KZnCoH6 (P312)
functional: SevenNet-0+D3(BJ) (machine-learned potential)
remark: doubtful
volume: 9.8 Å³ per atom

Ca3Sc4O9 (R3)
functional: DFT (r2SCAN)
energy of formation: -3.58 eV per atom

MgCo2Si (Fm-3m)
functional: DFT (PBEsol)
volume: 11.2 Å³ per atom

Mn4GeTe5 (R-3m)
functional: DFT (r2SCAN)
remark: not the ground state
transverse speed of sound in a polycrystal: 2.303 km/s
elastic Debye temperature: 258.7 K

YScNb3C4 (Cm), -1.2% biaxial strain in the (001) plane
functional: HISS
theoretical band gap: 0.00 eV

Ta2Nb2C5 (Cm)
functional: DFT (r2SCAN)
density of states within about 0.2 eV of the Fermi level: 0.360 states/eV per atom

ZrTe5 (Cmcm), -3% biaxial strain in the (001) plane
functional: MACE-MPA-0+D3(BJ) (machine-learned potential)
volume: 31.1 Å³ per atom

eta-AuSn4 (Ccce), +3% uniaxial strain along [010]
functional: DFT (PBEsol)
volume: 25.1 Å³ per atom
experiment: unstrained AuSn4 (Aea2): volume = 24.84 Å³/atom (diffraction)